Calculated properties

face-centered cubic aluminium (110) surface by r2SCAN+rVV10 => work function Φ 4.07 eV [experimental value: work function = 4.28 eV (fcc, (110) face)]
Ba3SnO5 in I4/mcm by DFT (r2SCAN) => formation energy from the elements -2.53 eV atom⁻¹
RuSb in Pnma, orthorhombic by DFT (PBEsol) => net spin moment 0.00 Bohr magnetons per atom
Sr4FeRh2O9 in P321, trigonal by DFT (r2SCAN) => formation energy from the elements -2.21 eV atom⁻¹
CeAsO3 in P21/c, monoclinic by r2SCAN+rVV10 => formation energy from the elements -2.66 eV atom⁻¹
NiAs-type PtSb by DFT (r2SCAN) => V/N 20.9 Å³ per atom [experimental value: volume = 20.10 Å³/atom (diffraction)]
alpha-manganese monosulfide in Fm-3m, cubic by r2SCAN+rVV10 => net spin moment 0.00 Bohr magnetons per atom
Bi3VO7 in P-1, ion: Cu, by: interstitial, directions: 1 by a search for hops corrected in HSE06 (with a learned potential, which alone relaxed some or all structures) => HSE06 diffusion barrier for interstitial copper along the most favourable path 0.508 eV
Hf3Ni2Si3 (130) surface in Cmcm, orthorhombic, NSP calculation by DFT (LDA) => work function Φ 4.55 eV
Zr3TaC2N2 in R-3m, rhombohedral by DFT (r2SCAN) => density 8.74 g/cm3, energy relative to competing phases -3 meV/atom, E_coh per atom 7.64 eV atom⁻¹, electronic density of states at the Fermi level N(E_F) 0.29 per eV per atom
Mg3ZnS4 in Pmn21 by hybrid DFT (HSE06) => computed E_g^dir 4.29 eV
Cs3OBr in P63/mmc, hexagonal by r2SCAN+rVV10 => density 4.57 g/cm3, energy relative to competing phases -33 meV/atom, E_coh per atom 2.91 eV atom⁻¹